Simulation summary

BeZnSeTe (P3m1), +1.5% biaxial strain in the (0001) plane by PET-OMat-S (machine-learned potential) -> energy relative to the unstrained cell 3.925 meV/atom, mean in-plane stress, positive in tension 1.754 GPa
simple cubic silicon, at 2.5 GPa by DFT (PBE) -> volume 16 Å³ per atom; vs observed: Si (Fd-3m) at ambient pressure: volume = 20.02 Å³/atom (diffraction)
NiAl<sub>2</sub> (P2<sub>1</sub>/m, #11) by DFT (PBEsol) -> volume 13 Å³ per atom
Li<sub>4</sub>AsH (I4<sub>1</sub>/a, #88) by HSE06@PBE -> calculated smallest direct gap 2.040 eV